Computed values

compound	symmetry	case	functional	volume per atom [Å³ per atom]	observed
MAX-phase V2GaC	-	(10-10) biaxial strain, ε = +1.2%	HSE06	11.8	-
rhombohedral CrNiF6	#148	(0001) biaxial strain, ε = -2%	r²SCAN0	11.2	-
orthorhombic NbMoCo3Al3	#25	-	SevenNet-0 (machine-learned potential)	13.8	-
tetragonal BaPbCl4	#123	-	PET-MAD-S 1.6 (machine-learned potential)	30.7	-
InAlAsSb	Pmmn	-	MACE-MPA-0 (machine-learned potential)	23.5	-
IrAuS4	P2/m	+0.75% biaxial strain in the (001) plane	MACE-MPA-0 (machine-learned potential)	19.5	-
monoclinic Pt2Ge2TeSe	#4	uniaxial strain ε = +2% along [010]	PBEsol	19.5	-
trigonal PtAuPb2	#164	-	PBEsol	23.4	-
orthorhombic YCd4	#51	-	PET-OMat-S (machine-learned potential)	23.9	-
trigonal Ta2VSiC4	#156	-	TM	12.3	-
cubic AlSe2	#205	-	r²SCAN+D3(BJ)	19.6	-
cubic MgTaRuIr	#216	-	LDA	14.6	-
tetragonal KCuH3	#139	-	HSEsol	12.0	-
CrPd5Te	P4/mmm	-	MACE-MPA-0 (machine-learned potential)	17.1	-
hexagonal Y2Co6Al3B	#187	uniaxial strain ε = -2% along [0001]	MACE-MPA-0 (machine-learned potential)	13.9	-
monoclinic Pd4CuAu	#12	-	PET-OMAD-S (machine-learned potential)	14.5	-
rock-salt YSe	Fm-3m	at 3 GPa	rSCAN	23.0	YSe (Fm-3m) at ambient pressure: volume 23.76 Å³/atom (diffraction)
KLiHgAs	R3m	-	r2SCAN	26.8	-
trigonal LaLuAl2O6	#164	P = 15 GPa	PBEsol	11.5	-
Ni5Si	Cmmm	spins alternating (100) planes	r2SCAN	10.4	-
orthorhombic TiMo2NbTe8	#25	-	r²SCAN+rVV10	26.4	-
triclinic C15H10O2	#2	-	rVV10	9.3	volume 9.78 Å³/atom (296 K, diffraction)
Ru4NiCu3Al8	Amm2	-0.5% biaxial strain in the (010) plane	PET-OMat-S (machine-learned potential)	13.2	-
Cu4SnGeTe6	Cm	+0.5% uniaxial strain along [010]	PET-OMat-S (machine-learned potential)	28.5	-